| Crystal | Space group | System | Theory | Remark | Result | lab value |
|---|---|---|---|---|---|---|
| MgHgZn3S5 | R3m | - | r2SCANh | - | calculated band gap 2.00 eV | - |
| La4N2Se3 | C2/c | - | HSE06 | without LO-TO splitting | highest zone-center phonon 531 cm⁻¹ | - |
| CdHgS2 | Pmn2_1 | at the lattice parameters of CdHgSe2 | HSE06 | - | calculated smallest direct gap 0.930 eV | - |
| Mo4As7P | P3m1 | - | PET-OMAD-S (machine-learned potential) | - | formation energy -0.15 eV per atom | - |
| Hg2Cd4TeSSe4 | Cm | - | HSE06 | - | volume 29.5 Å³ per atom | - |
| Se2Br | C2/m | - | HSE06+D3(BJ) | - | calculated smallest direct gap 1.717 eV | - |
| Ba2H3Br | P-3m1 | +3% shear strain between [11-20] and [1-100] | PET-MAD-S 1.6 (machine-learned potential) | - | energy relative to the unstrained cell 1.400 meV/atom; shear stress 0.697 GPa | - |
| rock-salt strontium monoselenide | Fm-3m | (001) biaxial strain, ε = -2.4% | PET-MAD-S 1.6 (machine-learned potential) | - | energy relative to the unstrained cell 13.79 meV/atom; mean in-plane stress, positive in tension -3.180 GPa | - |
| ZrAg2Au | I4/mmm | - | r2SCAN | - | bulk modulus 132 GPa | - |
| MgPt2In | P4/mmm | - | PET-OMat-S (machine-learned potential) | - | shear modulus (Hill average) 50.98 GPa; Young's modulus (Hill average) 135.8 GPa; elastic constant C11 184.1 GPa; elastic constant C12 94.11 GPa; elastic constant C13 117.1 GPa; elastic constant C33 188.6 GPa | - |
| TiNbWAl | Cmm2 | - | HSE06 | - | calculated band gap 0.00 eV | - |
| CaTi2Ir2 | I4/mmm | at a pressure of 7.5 GPa | HSE06 | without LO-TO splitting | highest zone-center phonon 324 cm⁻¹ | - |
| InAl2As3 | Pmn21 | - | PET-OMAD-S (machine-learned potential) | - | bulk modulus 62 GPa | - |
| CaCsSCl | R3m | - | rVV10 | - | volume 30.6 Å³ per atom | - |
| InTeS | Cmcm | at 4.5 GPa | PET-OMAD-S (machine-learned potential) | without LO-TO splitting | highest zone-center phonon 256 cm⁻¹ | - |
| ZrNb2ReS8 | P3m1 | (0001) biaxial strain, ε = +0.8% | rVV10 | - | spin polarisation near the Fermi level -8.08 %; largest spin moment on one atom 0.342 μB; energy relative to the unstrained cell 1.746 meV/atom; mean in-plane stress, positive in tension 1.716 GPa | - |
| Ca3N2 | P-3m1 | +1.2% biaxial strain in the (10-10) plane | evGW@r2SCAN | - | calculated smallest direct gap 3.225 eV | unstrained Ca3N2 (α, anti-bixbyite, Ia-3): band gap = 1.55 eV |
| MgGeN2 | I-42d | - | PET-OMAD-S (machine-learned potential) | - | bulk modulus 151 GPa | - |
| cadmium tin nitride | R-3m | - | PBEsol | - | density of states within about 0.2 eV of the Fermi level 0.081 states/eV per atom | - |
| CuGaCl4 | I-4 | -2% biaxial strain in the (001) plane | r2SCAN | - | strain normal to the (001) plane 1.804 % | - |
| TaSi3Ge4 | R3m | - | PBEsol | - | formation energy 0.34 eV per atom | - |
| TaAu | P4/nmm | - | MS-B86bl | - | density of states within about 0.2 eV of the Fermi level 0.751 states/eV per atom; mean Fermi velocity 5.250 10⁵ m/s | - |
| LuCuSe2 | Pnma | at the lattice parameters of ScCuSe2 | TPSSh | - | calculated smallest direct gap 1.894 eV | - |
| bixbyite aluminum(III) oxide | - | - | OFR2 | - | volume 8.8 Å³ per atom | Al2O3 (R-3c): volume = 8.48 Å³/atom (diffraction) |